When 4H-silicon carbide (+0.5% isotropic strain within the (101̄0) plane) is calculated with PBEsol, the lowest optical phonon frequency at Γ (imaginary shown as negative) is 188.0 cm-1 and the one-third of the trace of the high-frequency dielectric tensor is 7.232. As measured, unstrained SiC (4-layer polytype, P63mc) has an electronic permittivity of 6.78 (along c, fit to measured refractive indices).